First-principles data

crystal	space group	case	functional	remark	result	observed
AsF6Na2Rb	Fm-3m	-	hybrid DFT (HSE06)	-	enthalpy of formation -2.3 eV/atom	-
double perovskite Ca2CoO6W	-	ISPIN = 1	DFT (r2SCAN)	-	a 5.346 Å; b lattice parameter 5.468 Å; cell length c 9.266 Å; theoretical density 6.263 g/cm³; ⟨dNN⟩ 2.019 Å	Ca2CoO6W (P21/c): a = 5.425 Å (powder diffraction, on the paper's own axes)
BrPoSb	P3m1	-	vdW-DF-cx	-	lowest zone-centre optic mode frequency (negative when imaginary) 78.74 cm^-1	-
Fe3S4	C2/m	-	DFT-PBEsol	-	cell volume per atom 13 Å³ per atom	Fe3S4 (R-3m): volume 17.13 Å³/atom (diffraction)
CTe2	Pnma	-	r2SCAN+rVV10	-	cell volume per atom 34 Å³ per atom	-
Cr4Ga	I4/m	-	DFT-PBEsol	without LO-TO splitting	ω_max(Γ) 344 cm^-1	-
NSn3V	C2/m	-	PET-OMAD-S (machine-learned potential)	-	compression modulus 66 GPa	-
Au2BiCs4P	Amm2	-	DFT-PBEsol	-	elastic Debye temperature θD 87.89 K	-
Al3Co2Ni3	Amm2	-	SevenNet-0 (machine-learned potential)	doubtful: it relaxed to a cell whose proportions differ from the given one's by over 8%	cell volume per atom 12 Å³ per atom	-
BaCa3S4	P4/mmm	-	DFT (r2SCAN)	-	cell volume per atom 26 Å³ per atom	-
RnF3	P21/c	-	r2SCAN+D3(BJ)	-	effective mass of electrons 1.42 m_0	-
H6Li2Pt	Fm-3m	-	DD-RSH-CAM	-	theoretical VBM–CBM gap 4.6 eV	-
Cu8Ga	I4/mmm	-	MACE-MPA-0 (machine-learned potential)	-	compression modulus 125 GPa	-
NiRhV2	Cmcm	-	MACE-MPA-0 (machine-learned potential)	-	lowest zone-centre optic mode frequency (negative when imaginary) -64.12 cm^-1	-
Cs2PbCrCl6	Fm-3m	spins ferromagnetic	DFT (r2SCAN)	-	net magnetic moment μ 0.4 μB per atom	-
ordered SnZnSe0.5Te1.5	R-3m	-	DFT-PBEsol	-	enthalpy of formation -0.2 eV/atom	-
Pd3Sn4	R-3m	-	PET-MAD-S 1.6 (machine-learned potential)	without LO-TO splitting	ω_max(Γ) 189 cm^-1	-
Nb2V3Fe	R-3m	+1.6% biaxial strain in the (0001) plane	revTPSS	-	mean density of states in a window of roughly ±0.2 eV centred on EF 0.906 states/eV per atom	-
MgNa2SnTe4	I-4	-	DFT-PBEsol	-	enthalpy of formation -0.6 eV/atom	-
Co2Mo3NiSi3	P3m1	-	WC	-	mean density of states in a window of roughly ±0.2 eV centred on EF 0.606 states/eV per atom	-
Li2MgS4Si	I-42m	-	r2SCAN-L	-	enthalpy of formation -1.3 eV/atom	-
Ga4Ti3	Immm	+2% uniaxial strain parallel to [100]	DFT (r2SCAN)	-	maximum first-shell bond length around gallium 3.132 Å; average transverse strain -0.524 %	-
CoNbNi	Cmcm	-	optB88-vdW	-	cell volume per atom 13 Å³ per atom	-
LiMgPdSn-type CoCrFeGe	-	+1.6% biaxial strain in (001), no Poisson relaxation	DFT-PBEsol	-	net magnetic moment μ 0.8 μB per atom	unstrained CoCrFeGe (F-43m): saturation moment per atom 0.7625 μB (polycrystal, 1.8 K, VSM)